Formula, Symmetry, Case, experiment, Functional, Remark, Result
CrFeGaV, #216, -, -, PBEsol, doubtful, density of states within about 0.4 eV of the Fermi energy 0.740 states/eV per atom; spin polarization near EF -66.88 %; largest single-site spin moment (m_max) 1.594 Bohr magnetons
Ca3InO, #221, "hafnium incorporated on the calcium sublattice, site fraction 1/21", -, r2SCAN+SOC, -, density of states within about 0.4 eV of the Fermi energy 0.448 states/eV per atom
Ir3Cu, C2/m, "neutral Cu vacancy, 36-atom cell, Ir-rich", -, r2SCAN+SOC, doubtful: it includes the strain energy of another functional's geometry, energy of formation 1.48 eV
Br6CsMnSc, #149, -, -, MS0, doubtful: it includes the strain energy of another functional's geometry, formation energy per atom -1.72 eV/atom
Cs2TlMnCl6, Fm-3m, -, -, PET-OMat-S (machine-learned potential), -, polycrystalline P-wave velocity 2.588 km/s; aggregate shear-wave velocity VS 1.200 km/s; Debye temperature derived from elastic moduli 126.7 K
ordered Zr0.2Ti0.8, #87, -, -, optB88-vdW, doubtful: it includes the strain energy of another functional's geometry, formation energy per atom 0.07 eV/atom
CdPb2STe2, #164, "(11-20) surface, 8.7-Å-thick slab", -, PBEsol, -, ionization potential (IP) 4.81 eV
Pd3Se2, #63, "(100) surface, 5.4-Å-thick slab", -, HISS, doubtful, density of states within about 0.2 eV of the Fermi energy 0.288 states/eV per atom
N5Ta4, -, "film with its surfaces parallel to the (100) planes, ca. 14 Å thick, outermost nitrogen exchanged for oxygen", -, HSEsol, -, density of states within about 0.2 eV of the Fermi energy 0.227 states/eV per atom
NaS2Tm, #166, -, -, LDA, -, density of states within about 0.4 eV of the Fermi energy 2.283 states/eV per atom; spin polarization near EF -88.48 %; largest single-site spin moment (m_max) 1.629 Bohr magnetons
AlPt6Zn8, #148, -, -, optPBE-vdW, -, computed energy band gap 0.00 eV
Au7In6Sb2, #164, -, -, r2SCAN+SOC, doubtful: it includes the strain energy of another functional's geometry, formation energy per atom -0.15 eV/atom
YAlO3, Imma, -, YAlO3 (P63/mmc): volume 12.34 Å³/atom (diffraction), r²SCAN, -, volume 10.1 Å³/atom
Sb4As2TeS3, Cm, -, -, rev-vdW-DF2, -, density of states within about 0.4 eV of the Fermi energy 0.075 states/eV per atom; excess enthalpy over a mechanical mixture of C2/m Sb2AsS2 and C2/m Sb2AsTe2 6.353 meV/atom
Ga6RhSr2, #164, "(10-10) surface, 20.8-Å-thick slab", -, WC, doubtful: it includes the strain energy of another functional's geometry, E_surf 0.70 J m⁻²
AsNaTe2Zr2, #166, -, -, rev-vdW-DF2, -, density of states within about 0.4 eV of the Fermi energy 0.322 states/eV per atom